First-principles data

- ordered GeS0.5Se0.5 [No. 166]: GGA-PBE volume 21.3 Å³/atom
- YScB2S6 [R-3]: PET-OMat-S+D3(BJ) (machine-learned potential) volume 20.1 Å³/atom
- CuAu [No. 221]: GGA-PBEsol volume 14.4 Å³/atom; vs expt.: CuAu (P4/mmm): volume = 14.39 Å³/atom (diffraction)
- ordered Sc0.8In0.2N [No. 71]: SevenNet-0 (machine-learned potential) volume 11.8 Å³/atom